First-principles data

1. triclinic Zn16Ga2Se3S6Te9 (P1, No. 1), middle pair: PBEsol (remark: doubtful) E_int of the pair (< 0 for attraction) -0.252 eV
2. rutile VO2 (P42/mnm), (100) surface, 4.6 Å film: PET-OMat-S (machine-learned potential) E_surf 1.01 J/m^2
3. monoclinic YLuCl6 (C2, No. 5): PBE (remark: doubtful) CBM effective mass 1.26 mₑ
4. CdIn2S4 (I41/amd), Se substituting for S, 1 in 16: r2SCAN+D4 theoretical maximum bandgap in the neighbourhood of the Fermi energy 1.409 eV, theoretical HOMO-LUMO energy gap ΔEHL 1.409 eV [experiment: undoped CdIn2S4 (thiospinel, Fd-3m): band gap = 2.3 eV (powder, UV-vis/NIR diffuse reflectance)]